3C-SiC in F-43m, #216, +1% biaxial strain in the (110) plane / PBE / average volume per atom 11 Å3/atom; vs experiment: unstrained SiC (F-43m): volume = 10.35 Å³/atom (diffraction)
GeSiC2 in P-6m2, -3% uniaxial strain along [1-100], other dimensions held / PBE+D3(BJ) / total energy per atom referenced to zero strain 20.40 meV/atom / applied uniaxial stress (σ > 0 for tension) -15.18 GPa
MgZnSSe in P3m1, #156, -1.5% biaxial strain in the (0001) plane / PBEsol / εzz (z normal to the (0001) plane) 1.085 %
Hg2ZnTe3 in I-4m2, #119, on the lattice of Cd2ZnTe3 / PBEsol / mean NN distance 2.726 Å / mean Hg-site bond distance (CN = 4) 2.803 Å
Ir3RhAl4 in Im-3m, #229 / PBE (remark: doubtful) / N(E) within ~0.4 eV of EF 0.276 states/eV per atom
B1 CaTe, +2% biaxial strain in the (001) plane, other dimensions held / PBE+D3(BJ) / total energy per atom referenced to zero strain 7.946 meV/atom / ⟨σ∥⟩ (tension positive) 1.973 GPa
zinc blende BeTe, at 6 GPa / PBE / theoretical lowest direct bandgap 3.536 eV; vs experiment: BeTe (F-43m) at ambient pressure: smallest direct gap = 4.2 eV
L12 YPt3, +2% biaxial strain in the (001) plane / PBEsol / theoretical bandgap energy 0.0 eV
4H-Ag, -3% biaxial strain in the (0001) plane / r²SCAN / N(E) within ~0.2 eV of EF 0.256 states/eV per atom / average Fermi velocity 14.72 10⁵ m/s / direction-averaged Drude plasma frequency 9.376 eV / intraband plasma frequency ωp (E ∥ ab) 9.463 eV / unscreened plasma frequency along c 9.200 eV / (ρλ)_avg over directions 8.368 10⁻¹⁶ Ω m²; vs experiment: unstrained Ag (Fm-3m): plasma energy = 9.17 eV (Drude fit to measured dielectric function), plasma energy = 8.9 eV (Drude fit to optical data), plasma energy = 9.1 eV (Drude model parameter)
Ga3AlP4 in I-42m, #121, on the lattice of Ga3AlAs4 / PBEsol / average electron effective mass 0.09 m_e
ScGaN2 in P3m1, at 10 GPa / LDA / average volume per atom 12 Å3/atom
InAlP2 in P-4m2, #115, on the lattice of GaAlP2 / PBEsol / theoretical bandgap energy 1.3 eV; vs experiment: Al0.5In0.5P (alloy, F-43m): smallest direct gap = 2.69 eV (film, 5 K)
rock salt ScN in Fm-3m, #225, -3.6% biaxial strain in the (001) plane / r²SCAN / average volume per atom 11 Å3/atom; vs experiment: unstrained ScN (Fm-3m): volume = 11.46 Å³/atom (diffraction)
InAl2PAs2 in I-4m2, #119 / GFN1-xTB (tight binding) / single-crystal elastic constant C44 14.25 GPa / isotropic Poisson ratio (VRH) 0.378 / Vickers hardness predicted by an empirical model 2.607 GPa / polycrystalline longitudinal elastic wave velocity vl 4.594 km s⁻¹ / speed of sound (shear waves, polycrystal) 2.037 km s⁻¹ / Debye characteristic temperature from elastic data 239.8 K
antifluorite Rb2S in Fm-3m, #225, +0.75% uniaxial strain along [001] / PBEsol / average volume per atom 37 Å3/atom; vs experiment: unstrained Rb2S (Fm-3m): volume = 37.31 Å³/atom (diffraction)
GaB2N2P in I-4m2, #119, +2.4% biaxial strain in the (001) plane / HSE03 / theoretical lowest direct bandgap 1.712 eV
wurtzite InN in P63mc, #186, +4.5% biaxial strain in the (0001) plane, other dimensions held / PBEsol / mean NN distance 2.206 Å / minimum distance from In to its nearest neighbors 2.206 Å / longest In bond length in the first coordination shell 2.226 Å
Pd in Fm-3m, #225 / PBE / average volume per atom 15 Å3/atom; vs experiment: volume = 14.71 Å³/atom (diffraction)
V2TaNbC4 in P4/mmm / r²SCAN / lowest optical phonon frequency at Γ (imaginary shown as negative) 126.9 cm-1
rock-salt RbI in Fm-3m / PBEsol (remark: without LO-TO splitting) / highest Γ-point phonon frequency 74 cm-1; vs experiment: RbI (Fm-3m): highest zone-centre phonon = 76 cm⁻¹ (film, far-infrared transmission)
MoTaCN in P4/mmm / LDA / E_f -0.6 eV/atom
T2-MgAl2C2, at 8 GPa / PBEsol / ΔV/V0 -5.175 %
BN in F-43m, #216 / PBEsol / bulk modulus K 386 GPa; vs experiment: bulk modulus = 358 GPa (zincblende)
AlBNAs in R3m, #160 / LAK / E_f -0.6 eV/atom